Computed values

r2SCAN+rVV10 and r2SCAN gives rhombohedral GeSb2Te4 [R3m] a maximum longitudinal piezoelectric coefficient e_33* of 0.77 C m⁻², a longitudinal piezoelectric d constant maximised over direction of 17.7 pC/N, a maximum shear piezoelectric charge constant of 32.6 pC/N, a hydrostatic charge coefficient d_h (absolute value) of 10.6 pC/N, a maximum longitudinal piezoelectric voltage coefficient of 69.0 mV m/N and a maximum k_t² of 3.6 %.

r2SCAN gives orthorhombic Nb3B4 [Immm] a plasma frequency ω_p of 5.8 eV, an RMS Fermi speed of 0.71 ×10⁶ m/s, a D(E_F) including both spins of 0.27 per eV per atom, an electron-phonon coupling strength of 0.35, a transport electron-phonon coupling constant of 0.36 and a phonon energy at which the cumulative transport electron-phonon coupling reaches half its total of 30 meV.

r2SCAN predicts that Gd2S3-type Y2O3 [Pnma] (at 300 K) has a v_median of heat carriers along the axis of largest κ of 2.7 km/s and a median τ_ph (heat carriers, highest-κ direction) of 1.5 ps.

r2SCAN gives orthorhombic PdNa2S2 [Cmc21] an ε_∞ of 6.08, a lattice contribution to the static dielectric constant of 4.75, a refraction index of 2.46, an optical anisotropy Δn of 0.909, a below-bandgap Fresnel reflectance of 0.179 and an α_el of 15.0 Å³ per formula unit.

r2SCAN predicts that K4Hf5O12 [P-3m1] (remark: without LO-TO splitting) has a highest-frequency Γ mode without LO–TO splitting of 898 cm^-1.

r2SCAN gives NaY(PO4)F [C2/m] (at 300 K) a phononic part of the thermal conductivity of 2.0 W/(m·K), a phonon thermal conductivity of the isotopically pure crystal of 2.0 W/(m·K), a polycrystalline lattice thermal conductivity (100 nm grain size) of 1.7 W/(m·K), a thermal diffusivity of the lattice of 0.78 mm²/s, a constant-volume heat capacity of 2.51 MJ/(m³ K) and a heat-capacity-weighted anharmonic linewidth (% of frequency) of 5.2.

r2SCAN gives monoclinic TaO5P [Cc] a largest component of the Pockels tensor of 109 pm/V, a (n³r)_max of 984 pm/V and a largest n³r divided by the dielectric constant along the field of 13.8 pm/V.

r2SCAN gives BaZr(AsO4)2 [C2/m] a wavenumber of the most intense infrared band of 756 cm^-1, a maximum IR mode intensity of 2207 km/mol, a combined IR intensity of all vibrational modes of 9636 km/mol and a highest polar LO phonon frequency of 958 cm^-1.

HSE06 + SOC predicts that holes in Mg6HfS8 [Fm-3m] has a thermoelectric power at 600 K and a carrier density of 1e+18 cm⁻³ of 707 μV/K, a thermoelectric power at 600 K and a carrier density of 1e+19 cm⁻³ of 509 μV/K, a thermoelectric power at 600 K and a carrier density of 1e+20 cm⁻³ of 314 μV/K and a thermoelectric power at 600 K and a carrier density of 1e+21 cm⁻³ of 141 μV/K.

r2SCAN gives α-V3S a mean atomic volume of 12.5 Å³ per atom. Experimentally, it has a volume of 12.86 Å³/atom (diffraction).

r2SCAN gives rhombohedral ordered Ga0.5Al0.5BO3 [R-3] (remark: without LO-TO splitting) a highest-frequency Γ mode without LO–TO splitting of 1260 cm^-1.

r2SCAN + SOC predicts that p-type carriers in monoclinic AlPO4 [P21] has a peak relaxation-time-normalized power factor at room temperature of 13 ×10¹⁰ W/(m K² s), a peak relaxation-time-normalized power factor at 600 K of 24 ×10¹⁰ W/(m K² s) and a peak relaxation-time-normalized power factor at 900 K of 28 ×10¹⁰ W/(m K² s).

r2SCAN predicts that orthorhombic FeSr3N3 [Cmcm] (temperature: 600 K) has a phononic part of the thermal conductivity of 2.1 W/(m·K), a phonon thermal conductivity of the isotopically pure crystal of 2.1 W/(m·K), a polycrystalline lattice thermal conductivity (100 nm grain size) of 1.6 W/(m·K), a thermal diffusivity of the lattice of 0.94 mm²/s, a constant-volume heat capacity of 2.21 MJ/(m³ K) and a heat-capacity-weighted anharmonic linewidth (% of frequency) of 6.0.

r2SCAN+rVV10 predicts that RuC4O4 [Ibam] has a largest phonon frequency in the Brillouin zone of 2178 cm^-1.

r2SCAN + SOC predicts that p-type carriers in hexagonal CsCaCO3F [P-62m] (remark: The holes are so heavy that they may hop rather than move in bands, which the calculation assumes) has a thermoelectric power at room temperature and a carrier density of 1e+18 cm⁻³ of 690 μV/K, a thermoelectric power at room temperature and a carrier density of 1e+19 cm⁻³ of 492 μV/K, a thermoelectric power at room temperature and a carrier density of 1e+20 cm⁻³ of 294 μV/K and a thermoelectric power at room temperature and a carrier density of 1e+21 cm⁻³ of 101 μV/K.

HSE06 + SOC predicts that trigonal In2Bi4S9 [P-3c1] has an intrinsic conductivity per unit relaxation time (σ/τ) at T = 600 K of 0.00073 ×10¹⁸ per Ω m s and an intrinsic conductivity per unit relaxation time (σ/τ) at T = 900 K of 0.021 ×10¹⁸ per Ω m s.